Simulation summary

formula; symmetry; functional; result; lab value
Li₂SnSeS₂; Cmc2₁, No. 36; HSE06+D3; "theoretical least direct gap 3.28 eV; density 3.49 g/cm³; energy above competing phases 33 meV/atom"; -
TlTeI₃; P2₁/c, No. 14; HSEsol; "theoretical least direct gap 1.82 eV; density 5.81 g/cm³; energy above competing phases 51 meV/atom"; -
HgCdO2; C2/m; r2SCANh; "theoretical least direct gap 1.80 eV; density 8.95 g/cm³; energy above competing phases -17 meV/atom"; -
2H-LiNbSe₂; -; hybrid DFT (HSE06); "theoretical least direct gap 1.70 eV; theoretical band gap with spin-orbit coupling 1.00 eV"; -
Li₂(OH)I; Pnma, No. 62; HSE06+D3; "theoretical least direct gap 5.73 eV; density 2.98 g/cm³; energy above competing phases 8 meV/atom"; -
Ba₃AlP₃; Cmce, No. 64; hybrid DFT (HSE06); "theoretical least direct gap 1.36 eV; theoretical band gap with spin-orbit coupling 1.31 eV"; -
rhombohedral LaAlO₃; -; r2SCAN0; "theoretical least direct gap 6.47 eV; density 6.62 g/cm³; energy above competing phases -79 meV/atom"; band gap = 5.6 eV (single crystal, optical measurement), density = 6.51 g/cm³ (pseudocubic perovskite, single crystal, 298 K)
stannite-type Cu₂CdSiTe₄; -; hybrid DFT (HSE06); theoretical least direct gap 1.29 eV; -
FeSbO₄; Cmmm, No. 65; r2SCAN+U; theoretical least direct gap 2.33 eV; -
AgI₄; P1, No. 1; hybrid DFT (HSE06); theoretical least direct gap 1.98 eV; -
half-Heusler TiPtSn; F-43m; hybrid DFT (HSE06); "theoretical least direct gap 2.21 eV; theoretical band gap with spin-orbit coupling 1.27 eV"; -
chalcopyrite CuAlTe₂; -; hybrid DFT (HSE06); "theoretical least direct gap 2.22 eV; density 5.19 g/cm³; energy above competing phases -71 meV/atom"; band gap = 2.18 eV (single crystal, 80 K, absorption edge from transmission and reflection), density = 5.5 g/cm³ (chalcopyrite)
BeZnGe2As4; I-4; r2SCANh; "theoretical least direct gap 1.69 eV; theoretical band gap with spin-orbit coupling 1.28 eV; density 5.13 g/cm³; energy above competing phases 9 meV/atom"; -
ZnBeSe₂; I4̄2d, No. 122; hybrid DFT (HSE06); "theoretical least direct gap 3.60 eV; density 4.86 g/cm³; energy above competing phases 13 meV/atom"; -
ScIn₃S₆; R3, No. 146; hybrid DFT (HSE06); theoretical least direct gap 2.50 eV; -
Ca₃MgTe₄; Cmmm, No. 65; hybrid DFT (HSE06); theoretical least direct gap 2.42 eV; -